C14H22N2NiO4S4 (P-1): calculated and measured properties

Volume: expt.: 10.13 Å³/atom (100 K, diffraction) | calculated: r2SCAN+rVV10 9.8 Å³/atom